- MoFeAl₆ (C2/m), (010) surface, 3.6 Å film: SevenNet-l3i5 (machine-learned potential) γ_surf 1.5 J m-2
- YAg₂ (I4/mmm), Sc at the Y position, 1 in 9: DFT (LDA) substitution energy 0.1 eV
- Pb₃CdSe₂Te₂ (R3m), Sb at the Se position (next to 6 Pb), 25% Sb: AM05 computed HOMO-LUMO energy gap ΔEHL 0.000 eV
- RbKAl₂F₈ (Cmmm), Ge at the Al position, 1 in 4: DFT-PBEsol computed maximum bandgap in the neighbourhood of the Fermi energy 3.678 eV, computed HOMO-LUMO energy gap ΔEHL 0.249 eV
- zinc-blende GaAs (F-43m): MS2 computed band gap 0.8 eV; vs measured: band gap = 1.35 eV (ZnS type, 298 K)
- Zn3TeO6 (R3): LAK computed maximum bandgap in the neighbourhood of the Fermi energy 2.241 eV, computed HOMO-LUMO energy gap ΔEHL 2.241 eV
- lanthanum yttrium oxide (P3m1): DFT-PBEsol computed band gap 4.0 eV
- SnC₃Si₈ (Cm): DFT-r2SCAN (remark: doubtful: it includes the strain energy of another functional's geometry) energy relative to the composition-weighted average of SnSi₂ and CSi₂ in their Cm forms -46.41 meV atom⁻¹
- HgZnS₂ (P3m1): Stillinger-Weber (force field) polycrystalline shear modulus in the Voigt-Reuss-Hill approximation 28.08 GPa, E_Hill 76.04 GPa, elastic modulus C11 130.3 GPa, elastic modulus C12 67.35 GPa, elastic modulus C13 63.88 GPa, elastic modulus C33 130.0 GPa
- HfSnS₄ (P-3m1): DFT-PBEsol computed maximum bandgap in the neighbourhood of the Fermi energy 0.820 eV, computed HOMO-LUMO energy gap ΔEHL 0.820 eV
- lutetium dihydride, film with its surfaces parallel to the (111) planes, about 14 Å thick: r²SCAN+D3(BJ) electron work function 2.9 eV
- Bi₃SbSe₃Te₃ (Pm), 2D sheet, 2 layers: PBE+D3(BJ) ionization potential 5.1 eV
- nantokite (copper(I) chloride), (110) surface, 9.4 Å film: DFT-PBE ionization potential 4.6 eV
- Nb₂AsP (Pc), (010) surface, 4.8 Å film: PET-OMat-S+D3(BJ) (machine-learned potential) γ_surf 2.3 J m-2
- β-InGaO₃, (100) surface, 12.7 Å film: HSE06@PBE ionization potential 7.9 eV
- α-titanium trichloride: HSEsol largest on-site spin moment 0.910 Bohr magnetons
- B2 cobalt aluminide (Pm-3m), Sn at the Al position, 1 in 16: DFT-PBEsol substitution energy 1.8 eV
- delta-tungsten mononitride, (11-20) surface, 8.5 Å film: DFT-PBEsol electron work function 4.6 eV; vs measured: WN (phase not stated): work function = 5 eV (capacitor top electrode material)
- MgZnSe₂ (P3m1), Ga at the Mg position, 11.1% Ga: DFT-PBEsol (remark: doubtful) cell spin magnetic moment 0.490 Bohr magnetons, largest on-site spin moment 0.129 Bohr magnetons
- AlIn3Se4 (P1), sheet, 1 layer: PBE0@PBE (remark: doubtful) E_vac − E_CBM 3.1 eV
- α-LiErO₂: DFT-HSE06 largest on-site spin moment 2.955 Bohr magnetons
- Si₉Ge₃N₁₆ (P1), neutral missing N atom (site 5 of 16), 28-atom cell, from the pure elements: DFT-PBE formation energy E_f 4.2 eV
- TiPtSe₂Te₂ (Pm), 2D sheet, 1 layer: r²SCAN+D3(BJ) energy of cleavage 0.4 J m-2
- PdPt (P4/nmm), (100) surface, 5.5 Å film: DFT (LDA) electronic DOS in a window of about ±0.2 eV centered on the Fermi energy 2.000 states/eV per atom
- alpha-beryllium iodide: PBE+D3(BJ) atomic volume 33 Å3/atom; vs measured: volume = 34.29 Å³/atom (diffraction)
- Sn₂S₃Se (Cm), 2D sheet, 4 layers: PBE+D3 (remark: doubtful) ionization potential 6.0 eV
- iron palladium (R-3m), (10-10) surface, 4.6 Å film: DFT-PBEsol electron work function 4.7 eV
- Ti₄CN (C2/m), (100) surface, 4.5 Å film: DFT-PBE electron work function 3.8 eV
- Ni₂MnGa (I4/mmm), (100) surface, 3.7 Å film: DFT (LDA) electron work function 4.3 eV
- Zr3TaAl2C2 (P3m1), O substituting for C (next to 6 Zr), 1 in 8: DFT-PBEsol substitution energy -3.9 eV
- In₄GaAs₅ (Imm2): DFT-PBE frequency of the lowest Γ-point optical mode (negative values denote imaginary frequencies) 43.33 cm^-1
- PtPdSe₂S₂ (P-1), neutral Se on the Pt site (site 2 of 2), 24-atom cell, from the pure elements: TPSS (remark: doubtful: it includes the strain energy of another functional's geometry) formation energy E_f 1.5 eV